DFT results

MgCd₂ZnS₃O (Pm, no. 6)
functional: HSE06
calculated density: 4.297 g/cc
mean NN distance: 2.234 angstrom
a-axis lattice constant: 6.280 angstrom
b-axis length: 3.910 angstrom
c-axis lattice parameter: 6.718 angstrom
conventional unit cell angle β: 91.21 deg

ordered CaIn₀.₅Ga₀.₅N (P4mm, no. 99), P = 3 GPa
functional: PBEsol
volume: 16.1 Å^3/atom

LiInSi₂O₆ (C222, no. 21)
functional: PBEsol
electron effective mass: 0.59 m_0

half-Heusler ZrCoBi
functional: HSE06
calculated bandgap energy: 1.32 eV

YCu₃P (I4mm, no. 107), at the lattice parameters of YRh₃P
functional: PBEsol
product of resistivity and electron mean free path along the c direction: 10.40 10⁻¹⁶ Ω m²

LaPt₂Al (R-3m, no. 166)
functional: mBEEF
formation energy: -1.26 eV atom⁻¹

LiNaSO4 (I-4)
functional: r2SCAN
remark: without LO-TO splitting
highest Γ-point phonon frequency: 1116 1/cm

Sn₃TeS₂Se₃ (P3m1, no. 156), at the lattice parameters of Pt₃TeS₂Se₃
functional: r2SCAN+D3(BJ)
remark: without LO-TO splitting
highest Γ-point phonon frequency: 338 1/cm

CsAgBr₂ (P4/nmm, no. 129)
functional: r2SCAN+D3(BJ)-ATM
volume: 35.2 Å^3/atom
observed: CsAgBr2 (Cmcm): volume = 33.86 Å³/atom (diffraction)

HfZrSnSe₆ (P312, no. 149), -1.5% (0001) biaxial strain, out-of-plane dimension fixed
functional: PET-OMat-S+D3(BJ) (machine-learned potential)
remark: without LO-TO splitting
highest Γ-point phonon frequency: 245 1/cm

TeS (P6₃/mmc, no. 194)
functional: RPA@r2SCAN
remark: doubtful: it includes the strain energy of another functional's geometry
total energy with respect to the P1 structure: 362.1 meV atom⁻¹

AlB2-type yttrium disilicide, +3.6% uniaxial strain parallel to [1-100]
functional: HISS
volume: 18.7 Å^3/atom
observed: unstrained YSi2 (P6/mmm): volume = 17.53 Å³/atom (diffraction)

InSnSb₂ (R-3m, no. 166)
functional: HSE06
calculated bandgap energy: 0.00 eV

Sc₃Se₂S₂ (C2/m, no. 12), (001)-plane biaxial strain: +3%
functional: LDA (VWN)
density of states within about 0.2 eV of the Fermi energy: 0.333 states/eV per atom

SrAuZn2Ga (I4mm)
functional: PBEsol
volume: 20.2 Å^3/atom

CaS3 (Aea2)
functional: WC
volume: 21.3 Å^3/atom

ordered Ta₀.₅Nb₀.₅NiGa (P-4m2, no. 115)
functional: SevenNet-l3i5 (machine-learned potential)
volume: 15.7 Å^3/atom

Ga₄GeO₄ (I-4, no. 82)
functional: SCAN+rVV10
calculated bandgap energy: 1.01 eV

Ti2Cu5Pd (I4/mmm)
functional: PBEsol
bulk elastic modulus: 155 GPa

Zn₂Zr₃O₈ (C2/m, no. 12)
functional: r2SCAN
mean distance between the zinc site and the 6 closest atoms: 2.288 angstrom

SrAl₂SnSi (I4mm, no. 107)
functional: LDA
calculated bandgap energy: 0.00 eV

ordered Ta₀.₅Nb₀.₅Ga (Pm, no. 6)
functional: rMS-RPBEl
density of states within about 0.4 eV of the Fermi energy: 0.280 states/eV per atom
ΔE_mix vs. Cmcm NbGa and Cmcm TaGa: -2.196 meV atom⁻¹

CaLuGaSi (Amm2, no. 38)
functional: optB86b-vdW
formation energy: -0.60 eV atom⁻¹

RuAl₂ (Fddd, no. 70)
functional: PBEsol
remark: without LO-TO splitting
highest Γ-point phonon frequency: 470 1/cm

K₂TlCl₃ (Immm, no. 71)
functional: r2SCAN
volume: 31.9 Å^3/atom

Cd₅ZnS₄Se₂ (Pmm2, no. 25)
functional: r2SCAN
calculated lowest direct bandgap: 1.367 eV

AuAg₂Zn (P4/mmm, no. 123), at the lattice parameters of AuCu₂Zn
functional: PET-OMat-S (machine-learned potential)
remark: without LO-TO splitting
highest Γ-point phonon frequency: 249 1/cm

Rb2LiIrI4Br2 (C2/m)
functional: r2SCAN
Br–neighbour distance averaged over the 2 closest atoms: 2.545 angstrom
I–neighbour distance averaged over the 2 closest atoms: 2.863 angstrom

KLiZnTe2 (I-4m2)
functional: r2SCAN+D3(BJ)-ATM
one-third of the trace of the high-frequency dielectric tensor: 5.549
n_avg (long-wavelength limit, mean over directions): 2.356
birefringence (ne − no): -0.152

BaZn (P4/mmm, no. 123)
functional: r2SCAN
density of states within about 0.4 eV of the Fermi energy: 0.812 states/eV per atom
Drude ħω_p (rms average over x, y and z): 4.950 eV
free-carrier plasma energy in the ab plane: 4.959 eV
Drude ħω_p (c-axis component): 4.932 eV
bulk resistivity × MFP, directional mean: 13.62 10⁻¹⁶ Ω m²
ρλ perpendicular to the c-axis: 13.57 10⁻¹⁶ Ω m²

Al3P2As (C222), at 3 GPa
functional: HSE06
calculated lowest direct bandgap: 2.123 eV

Lu₃CuAg₂O₆ (C2/m, no. 12)
functional: r2SCAN+rVV10
formation energy: -2.52 eV atom⁻¹